Calculated properties

monoclinic Ge11Si3 (space group Cm) / r2SCAN+D3(BJ) / calculated smallest direct gap 1.075 eV
orthorhombic Al2CO (space group Ima2) / PBE+D3(BJ) / volume 11 Å³ per atom
cubic O2Ti (space group Fd-3m), at 4.5 GPa / Buckingham (force field) / volume 24 Å³ per atom [experiment: O2Ti (P42/mnm) at ambient pressure: volume 10.38 Å³/atom (diffraction)]
L10 FeNi (space group P4/mmm) / DFT-PBE / net magnetic moment 1.6 μB per atom [experiment: FeNi (alloy, Fm-3m): saturation moment per atom 1.64 μB (magnetic induction)]
CaAgFeF6 (space group P-31c) / PBE+U / net magnetic moment 0.6 μB per atom
rhombohedral Cr2CuInSe6 (space group R3) / DFT-HSE06 / calculated band gap 0.0 eV
monoclinic Ge3O8Si (space group C2/m) / DFT (LDA) / mean electron effective mass 0.30 electron masses
rhombohedral CuPt (space group R-3m) / AM05 / calculated band gap 0.0 eV
Mg3Sc (space group Pm-3m) / DFT-PBEsol / density 2.176 g/cm³ / mean distance to the nearest neighbour 3.168 Å / lattice constant a 4.480 Å / mean distance from the Sc site to its 12 nearest neighbours 3.168 Å
rutile SnO2 (space group P42/mnm), +3% uniaxial strain along [001] / MS2 / mean electron effective mass 0.17 electron masses [experiment: unstrained SnO2 (P42/mnm): electron mass 0.3 m_e (density-of-states)]
AlSb, +1.6% uniaxial strain along [110] / PBE0 / calculated smallest direct gap 2.656 eV [experiment: unstrained AlSb (zincblende, F-43m): smallest direct gap 2.3 eV (295 K, critical point E0, electroreflectance)]
wurtzite ClLi / SCAN / volume 20 Å³ per atom [experiment: ClLi (Fm-3m): volume 17.00 Å³/atom (diffraction)]